Simulation summary

YBS3 (space group Pna21) / r2SCAN+rVV10 / cell volume per atom 18.9 Å3/atom
ZnTe with Li impurities at 10^18.3 cm⁻³, grown at 1000 °C under conditions corresponding to 0.8 on a scale from anion-poor (0) to anion-rich (1) / VASP (PBEsol with hybrid band edges) (remark: in holes, at the solubility limit) / log10 of the doping limit in cm⁻³ 18.62
SrSmAl₆ (space group P-6m2) / r²SCAN (remark: 4f levels left out) / theoretical band gap 0.00 eV
Y₂O₂S (space group Immm) / r²SCAN / ρ_calc 4.15 g/cm3 / E_compound − E_competing phases 79 meV/atom / atomization energy per atom 6.81 eV/atom [lab value: Y2O2S (hexagonal, P-3m1): density = 4.9 g/cm³]
⅔ CH3 + ⅓ Br on Si(111) / PBEsol / ΔE_graft -0.0459 eV per site
Ni₄AuIn (space group F-43m) / PBE / magnetization M 0.00 μB/atom
Sr₂FeH₆ (space group Fm-3m) / r²SCAN / cell volume per atom 11.3 Å3/atom
CsPtGe₂Sb (0 0 1) surface (space group I4mm) / r2SCAN+rVV10 / surface energy γ 0.41 J/m^2
LiRhO₂ (space group I4₁/amd) / r2SCAN+rVV10 / formation energy -1.36 eV/atom
GdIBr2 (space group C2/m) / r2SCAN+rVV10 / formation energy -1.92 eV/atom
Cu overlayer formed on Rh(100) at T = 440 K and F = 0.2 ML s⁻¹ / PBE / intralayer diffusion barrier 0.592 eV
Ni₃Ge containing 6% vanadium in place of germanium / PBE / APB energy on the glide plane 408 mJ/m² / APB energy on the cross-slip plane 301 mJ/m² / solute-induced Δa/a₀ -0.158 % / site-swap energy 2.06 eV
Na₃SmBr₆ (space group R-3) / the free ion's multiplets / theoretical free-ion effective moment per f ion at 300 K 1.6 μB
Ac₂(AsO₃)(AsO₄) (space group Pm), neutral oxygen-site vacancy / r²SCAN / total magnetic moment difference (cell with one vacancy minus perfect cell) 0.00 μB
L12 ScAl3 (space group Pm-3m) / r²SCAN / formation energy -0.48 eV/atom [lab value: formation enthalpy = -174 kJ/mol (L12 ordered cubic, 300 K)]
LiBiO₃ (space group C2/m) / HSE06 / theoretical band gap 2.52 eV [lab value: LiBiO3 (Pccn): optical gap = 1.63 eV (diffuse reflectance)]